- Hf2CeLiN4 [Cmcm]: HSE sizes of the largest moments within atomic spheres (Ce) 0.91 μB
- VHgBr3 [P-1]: HSE sizes of the largest moments within atomic spheres (V) 1.84 μB
- Ca2MnRuO6 [P21/c]: HSE sizes of the largest moments within atomic spheres (Mn) 3.24 μB, sizes of the largest moments within atomic spheres (Ru) 1.53 μB, sizes of the largest moments within atomic spheres (O) 0.11 μB
- C2H2Cl2Cu2N3 [Pnna]: HSE sizes of the largest moments within atomic spheres (Cu) 0.68 μB
- RhGaCoO4 [P4_122]: HSE sizes of the largest moments within atomic spheres (Co) 2.53 μB
- V2CaO5 [Cmcm]: HSE sizes of the largest moments within atomic spheres (V) 0.71 μB
- NiCaRb2Br6 [Fm-3m]: HSE sizes of the largest moments within atomic spheres (Ni) 1.67 μB
- DyCeN2 [R-3m]: HSE (remark: 4f moments left out) sizes of the largest moments within atomic spheres (Ce) 0.84 μB
- Ir3Bi3O11 [Pn-3]: HSE sizes of the largest moments within atomic spheres (Ir) 0.47 μB, sizes of the largest moments within atomic spheres (O) 0.19 μB
- MnOF [Pm]: HSE sizes of the largest moments within atomic spheres (Mn) 3.60 μB, sizes of the largest moments within atomic spheres (O) 0.17 μB
- Gd3MoO7 [P212121]: HSE sizes of the largest moments within atomic spheres (Gd) 6.87 μB, sizes of the largest moments within atomic spheres (Mo) 0.47 μB
- Rb2WBr4F2 [C2/m]: HSE sizes of the largest moments within atomic spheres (W) 0.85 μB
- NiZnSrF6 [P-31c]: HSE sizes of the largest moments within atomic spheres (Ni) 1.76 μB
- KZnFeF6 [Imma]: HSE sizes of the largest moments within atomic spheres (Fe) 4.11 μB
- BaCu(CO3)F2 [P63/m]: HSE sizes of the largest moments within atomic spheres (Cu) 0.80 μB
- Ta2SeS3 [P-6m2]: HSE sizes of the largest moments within atomic spheres (Ta) 0.46 μB
- NiCu2YSr2O7 [Ima2]: HSE sizes of the largest moments within atomic spheres (Ni) 1.92 μB, sizes of the largest moments within atomic spheres (Cu) 0.69 μB, sizes of the largest moments within atomic spheres (O) 0.23 μB
- PdZnLiF6 [P4_2nm]: HSE sizes of the largest moments within atomic spheres (Pd) 0.62 μB
- CuCaSrF6 [P-31c]: HSE sizes of the largest moments within atomic spheres (Cu) 0.83 μB
- Rb2LiUBr6 [Fm-3m]: HSE sizes of the largest moments within atomic spheres (U) 2.77 μB
- Y3Se2 [P-3m1]: HSE sizes of the largest moments within atomic spheres (Y) 0.10 μB
- Sr2CuWO6 (strontium copper tungstate) [C2/m]: HSE sizes of the largest moments within atomic spheres (Cu) 0.78 μB; vs experimental value: Sr2CuWO6 (I4/m): ordered moment 0.57 μB (for Cu, 3 K, high-flux neutron powder diffraction)
- YbFeTeO6 [P-31c]: HSE sizes of the largest moments within atomic spheres (Fe) 4.06 μB, sizes of the largest moments within atomic spheres (Yb) 0.98 μB
- K3Mo(PO4)2 [P-3m1]: HSE sizes of the largest moments within atomic spheres (Mo) 1.76 μB
- CuPb2Cs3F9 [C2/m]: HSE sizes of the largest moments within atomic spheres (Cu) 0.82 μB
- TlNi2Se2 [I4/mmm]: HSE sizes of the largest moments within atomic spheres (Ni) 0.85 μB
- Sn2AgK6 [R-3m]: HSE sizes of the largest moments within atomic spheres (Sn) 0.12 μB
- CrCa2O4 [Pna2_1]: HSE sizes of the largest moments within atomic spheres (Cr) 1.57 μB
- OsTiCaO6 [C2]: HSE sizes of the largest moments within atomic spheres (Os) 0.87 μB, sizes of the largest moments within atomic spheres (O) 0.14 μB
- V2NiF12 [P-1]: HSE sizes of the largest moments within atomic spheres (Ni) 1.76 μB
- CoCuF5 [Immm]: HSE sizes of the largest moments within atomic spheres (Co) 3.05 μB, sizes of the largest moments within atomic spheres (Cu) 0.82 μB, sizes of the largest moments within atomic spheres (F) 0.20 μB
- KTi5Se8 [C2/m]: HSE sizes of the largest moments within atomic spheres (Ti) 0.79 μB